MnS7Y4 [Cm]; r²SCAN+rVV10; bulk modulus K: 80 GPa
AgPd3S4 [P2/m]; r²SCAN; shear modulus G: 26 GPa; modulus of elasticity: 72 GPa
O5PSb [P4/n]; r²SCAN+rVV10; V/N: 10.9 Å³/atom [expt.: O5PSb (C2/c): volume 12.35 Å³/atom (diffraction)]
Ho2NaO4Rb [P-6m2]; r²SCAN (remark: 4f levels left out); calculated bandgap: 4.51 eV
Cu2ThO4 [I41/a]; r²SCAN+U; V/N: 11.9 Å³/atom
Cs3I6Y [P2_1/c]; PBEsol, at the ground state's structure; estimated energy separation from the Ce³⁺ 5d state to the conduction band minimum: 1.01 eV
CrN33O15TiZr30 [P1]; r²SCAN; ΔHf: -2.29 eV atom⁻¹
Mn5O16Sc3Ti4 [P1]; r²SCAN+U; V/N: 11.9 Å³/atom
Al2Pt2SiZn [I-42d]; r²SCAN; V/N: 16.7 Å³/atom
Bi2In4SnTe [P4mm]; r²SCAN+rVV10; shear modulus G: 9 GPa; modulus of elasticity: 25 GPa
1T-cobalt ditelluride; r²SCAN+rVV10; density: 7.74 g/cm^3; E_compound − E_competing phases: 21 meV/atom; energy of cohesion: 3.50 eV atom⁻¹; total DOS at the Fermi energy: 0.45 per eV per atom [expt.: CoTe2 (marcasite, Pnnm): density 8 g/cm³ (from X-ray cell), cohesive energy 3.1 eV per atom (atomization enthalpy at 298 K, emf cell)]
In2Se2Te [R3m]; r²SCAN; V/N: 30.8 Å³/atom
As24CdGe16MnP8Zn14 [P1]; r²SCAN; V/N: 22.1 Å³/atom
GaIn15S16 [Pm]; r²SCAN+rVV10; magnetic moment per atom: 0.00 μ_B/atom
Cu2IBr3 [Imm2]; r²SCAN; ΔHf: -0.29 eV atom⁻¹
divanadium pentoxide (V2O5) [Pnma]; r²SCAN; V/N: 12.8 Å³/atom [expt.: V2O5 (Pmmn): volume 12.91 Å³/atom (diffraction)]
BrMnS2Sb [C2/m]; r²SCAN+rVV10; calculated bandgap: 1.52 eV
Mg2ZrO4 [P4122]; HSE; calculated bandgap: 6.31 eV
AlO3Ti6 [P6_3/mmc], (10-12) facet; r²SCAN; work function: 3.68 eV
Mg4STe3 [Pmm2]; the study of doping limits (r²SCAN+rVV10, against HSE06's band edges); CBM energy minus n-type Fermi-level pinning energy: -0.47 eV; VBM-referenced Fermi energy at the hole-doping limit: 0.14 eV
Ga4PaPdSb [P4/mmm]; r²SCAN (remark: the magnetic order is undecided); maximum magnetic moment on an individual atom: 0.13 μB; saturation magnetization: 0.00 T; unsigned degree of spin polarisation at EF: 0.00 %; energy of the lowest non-ferromagnetic order relative to the ferromagnetic state: -1 meV per magnetic atom
MgMn6Si6 [P6/mmm]; r²SCAN; bulk modulus K: 152 GPa
C5HfNbTaTi2 [Cm], dilute Cu impurity; r²SCAN; dissolution energy of copper: 2.95 eV; dissolution energy of copper at saturation: 2.95 eV; Cu solute misfit volume ΔV: 8.8 Å3
Ge3RbRh4 [P4/mmm]; r²SCAN+rVV10; density: 7.53 g/cm^3; E_compound − E_competing phases: 47 meV/atom; energy of cohesion: 4.97 eV atom⁻¹; total DOS at the Fermi energy: 0.23 per eV per atom